Computed values

Crystal, Space group, Method, Remark, Enthalpy of formation [eV per atom], lab value
Ga3Sc5N7P, P3m1, DFT-LDA, doubtful: it includes the strain energy of another functional's geometry, -1.25, -
hexagonal RuTaGe, P-6m2, RPA@r2SCAN, -, -0.37, -
orthorhombic Ir3Ag3Co2, Amm2, DFT-LDA, doubtful: it includes the strain energy of another functional's geometry, 0.33, -
tetragonal NiPd2Pt2Co3, P-4m2, revTPSS, doubtful: it includes the strain energy of another functional's geometry, 0.00, -
CaGaF5, C2/m, AM05, doubtful: it includes the strain energy of another functional's geometry, -3.20, -
CoNi2Si2, I4/mmm, DFT (r2SCAN), -, -0.09, -
monoclinic ZrHfSTeSe2, Pm, HSE06+D3(BJ), doubtful: it includes the strain energy of another functional's geometry, -1.46, -
tetragonal SnAl2Se, I-42d, hybrid DFT (HSE06), -, -0.31, -
rhombohedral SnCr2MnSe6, R3, DFT (r2SCAN), -, -0.67, -
tetragonal Rh2RuHf3, P4/mmm, optB86b-vdW, -, -0.84, -
anti-Ruddlesden–Popper Ca4As2O, -, DFT (PBEsol), -, -1.76, -
Zr2GeAs3, P-4m2, PET-MAD-S 1.6 (machine-learned potential), -, -0.90, -
monoclinic In5Cu2Ag, Cm, DFT (PBEsol), -, 0.05, -
ScGe3, P63/mmc, DFT (r2SCAN), -, -0.20, -
ZrRuFeGe, F-43m, WC, doubtful: it includes the strain energy of another functional's geometry, -0.44, -
tetragonal PdPt5Mo4, P4/mmm, DFT (PBEsol), -, -0.29, -
triclinic C12H18Cd2Cl4N6Se2, P-1, r2SCAN+D3(BJ), -, -0.27, -
orthorhombic CoPS, Pmn21, RPA@r2SCAN, -, -0.62, -
orthorhombic HgCdSn4Pb2Te8, Fmmm, vdW-DF-C09, doubtful: it includes the strain energy of another functional's geometry, -0.32, -
trigonal Pb3Si5C6Ge2, P3m1, r2SCAN+rVV10, -, 0.52, -
orthorhombic Ga2Ca5P4, Cmce, PET-OMat-S (machine-learned potential), -, -0.86, -
RuRhNiAg, Cmm2, hybrid DFT (HSE06), -, 0.46, -
trigonal Nb2ZrSiC4, P3m1, hybrid DFT (HSE06), doubtful: it includes the strain energy of another functional's geometry, -0.05, -
rhombohedral FeYO3, R-3c, rSCAN, doubtful: it includes the strain energy of another functional's geometry, -2.72, -
Heusler FeCo2Ge, Fm-3m, SevenNet-0 (machine-learned potential), -, -0.21, "formation enthalpy -46.39 kJ/mol (powder, 298 K, high-temperature direct synthesis calorimetry)"
tetragonal HgSn2SeTe2, I4/mmm, hybrid DFT (HSE06), -, -0.21, -
Ge5Si7C4, Pm, hybrid DFT (HSE06), doubtful: it includes the strain energy of another functional's geometry, 0.35, -
orthorhombic Bi5InSr2, Cmmm, DFT (r2SCAN), -, -0.47, -
Ba2Sr2SiGeS8, Pm, PET-OMAD-S+D3(BJ) (machine-learned potential), -, -1.72, -
trigonal Mo2ZrSe4Te2, P3m1, hybrid DFT (HSE06), doubtful: it includes the strain energy of another functional's geometry, -0.57, -
tetragonal InTiSc2, P4/mmm, DFT-LDA, -, -0.22, -
rhombohedral Cu3CaSiGe3O12, R-3, DFT (PBEsol), -, -1.65, -